Calculated properties

Task: estimate the r²SCAN+rVV10 result for Ba1 O6 Pb1 Ti2 (space group P4/mmm).
Answer: computed band gap 2.24 eV

Task: estimate the LDA result for a neutral indium vacancy in ordered In0.25Ga0.75N (space group P3m1) (32-atom supercell, referenced to the pure elements) (remark: doubtful: it includes the strain energy of another functional's geometry).
Answer: defect formation energy 6.15 eV

Q: What does rev-vdW-DF2 give for 1T-CrTe2 (space group P-3m1)?
A: The energy of formation is -0.15 eV/atom.

Q: What does SevenNet-l3i5 (machine-learned potential) give for neutral selenium on the sulfur site in ordered PtS0.5Se1.5 (space group P3m1) (24-atom supercell, referenced to the pure elements) (remark: doubtful: it includes the strain energy of another functional's geometry)?
A: The defect formation energy is -0.03 eV.

Q: What does PBE give for Bi1 Li1 O3(11-20) surface (space group R-3c) (d_slab = 5.5 Å)?
A: The electron affinity is 6.55 eV.

Q: What does HSE06+D3(BJ) give for Al1 As1 P1 Tl1(11-20) surface (space group P3m1) (d_slab = 6.2 Å)?
A: The electron affinity is 4.53 eV.

Task: estimate the PBE+D3(BJ) result for neutral selenium on the tungsten site in ordered W0.5Mo0.5S0.5Se1.5 (space group P3m1) (biaxially strained by -2% in the (0001) plane, cell of 24 atoms).
Answer: mean outward shift of the defect site's first shell of neighbours 0.070 Å and largest shift of a host atom 0.154 Å

Q: What does r2SCAN give for a neutral hafnium vacancy (4-fold site) in ordered HfSn0.5Si0.5O4 (space group I-4m2) (calculated in a cell of 24 atoms)?
A: The net spin moment of the cell is 4 μB and the largest spin moment on one atom is 0.483 μB.

Task: estimate the PBE result for Ge1 Si3 Ta1 W1(010) surface (space group Amm2) (d_slab = 9.2 Å).
Answer: density of states within about 0.2 eV of the Fermi level 0.565 states/eV per atom

Q: What does PBE give for the (111) surface of diamond cubic Si (space group Fd-3m) (9.4 Å film, hydrogen-capped)?
A: The ionization energy is 4.84 eV.

Task: estimate the r2SCAN result for O6 Se2 Sn1 (space group Pa-3).
Answer: lattice constant a 8.232 Å
In experiments on O6 Se2 Sn1 (Pa-3), a = 8.172 Å (single crystal, single-crystal X-ray diffraction).

Task: estimate the BLYP result for As1 Ga3 P1 Sb1(11-20) surface (space group P3m1) (d_slab = 6.1 Å).
Answer: computed smallest direct gap 0.457 eV

Task: estimate the PBEsol result for a (0001) thin film of Ge2 Ta1 (≈11 Å thick, Ge → Al substitution at the outermost Ge sites).
Answer: density of states within about 0.2 eV of the Fermi level 0.603 states/eV per atom

Task: estimate the PET-OMat-S (machine-learned potential) result for Hg3ZnCdSeTe4 (space group Cm).
Answer: shear modulus (Hill average) 15.10 GPa, Young's modulus (Hill average) 39.78 GPa, highest zone-centre vibration of the computed cell 167.4 cm⁻¹, energy of mixing from Hg3Zn2SeTe4 and Hg3Cd2SeTe4 in the Cm structure -2.612 meV/atom, Poisson's ratio (Hill average) 0.317 and longitudinal speed of sound in a polycrystal 2.901 km/s

Task: estimate the r2SCAN result for S8 Sn1 Ti1 W2 (space group C2/m).
Answer: computed band gap 0.00 eV

Q: What does PBE+rVV10L give for a sheet of 3R-TaS2 (space group R3m) (3 layers)?
A: The cleavage energy is 0.33 J/m2.

Q: What does HSE06@PBE give for InGaPAs (space group P3m1)?
A: The computed smallest direct gap is 0.741 eV.

Q: What does PBEsol+U give for a lutetium dopant on a calcium site in orthorhombic CaH2 (1/8 substitution)?
A: The computed widest gap near the Fermi level is 2.689 eV and the computed gap between filled and empty levels is 0.000 eV.

Task: estimate the PBEsol result for Ag1 C2 Li1 Mg1 O6 (space group P1).
Answer: mean electron mass 0.87 m_e

Task: estimate the B3LYP result for a neutral antimony vacancy in In1 Sb1 (space group P3m1) (calculated in a cell of 36 atoms).
Answer: largest spin moment on one atom 0.041 μB

Q: What does PBE+D3(BJ) give for Bi2ScSbSe2Te4 (space group Pm)?
A: The volume is 30.2 Å³/atom.

Task: estimate the r²SCANh result for N substituting for O (site 2 of 3) in Ta2O5 (space group Pmmn) (5% N) (remark: doubtful).
Answer: computed widest gap near the Fermi level 0.879 eV
When undoped Ta2O5 (phase not stated) is measured, the band gap is 3.9 eV.

Task: estimate the HSE06 result for Be1 S2 Zn1 (space group P-4m2) (remark: doubtful: it includes the strain energy of another functional's geometry).
Answer: energy of mixing from BeS and ZnS in the F-43m structure 39.67 meV/atom

Q: What does PW91 give for a 2D slab of Hf1 Pt1 S6 Zr1?
A: The highest zone-centre vibration of the computed cell is 327.4 cm⁻¹.

Task: estimate the r²SCAN+D3(BJ) result for a 2D slab of Nb1 S2 Se2 W1 (space group Cm) (layer count 2).
Answer: cleavage energy 0.54 J/m2

Task: estimate the PBE result for a neutral Ni vacancy in CoNiSi (space group F-43m) (24-atom cell).
Answer: mean outward shift of the defect site's first shell of neighbours -0.353 Å and largest shift of a host atom 0.725 Å

Q: What does HSE06@PBE give for neutral selenium on the magnesium site (site 2 of 4) in ordered MgSe0.75Te0.25 (space group Cm) (calculated in a cell of 32 atoms)?
A: The computed widest gap near the Fermi level is 1.981 eV and the computed gap between filled and empty levels is 1.981 eV.

Q: What does RPBE give for a neutral antimony vacancy in Na3 O3 Sb1 (space group I-43m) (calculated in a cell of 28 atoms)?
A: The net spin moment of the cell is 3 μB and the largest spin moment on one atom is 0.601 μB.

Task: estimate the rev-vdW-DF2 result for a magnesium dopant on a bismuth site in Bi1 Ge1 Sb1 Se4 (space group R3m) (1/4 substitution).
Answer: lattice constant a 4.016 Å, lattice constant c 39.24 Å, mean distance from the doped site to its 6 nearest neighbours 2.799 Å and change in volume per atom -1.970 %

Task: estimate the PW91 result for a germanium dopant on a carbon site (site 2 of 2) in C3 O8 Sn1 (space group C2) (1/6 substitution) (remark: doubtful: it includes the strain energy of another functional's geometry).
Answer: substitution energy -2.87 eV

Task: estimate the r2SCAN result for a (111) thin film of Au1 In2 (≈11 Å thick, In → Si substitution at the outermost In sites).
Answer: density of states within about 0.2 eV of the Fermi level 0.294 states/eV per atom

Task: estimate the r2SCAN result for alpha-Sr2VO4(001) surface (space group I4/mmm) (d_slab = 18.8 Å) (remark: doubtful: it includes the strain energy of another functional's geometry).
Answer: surface energy 0.72 J/m2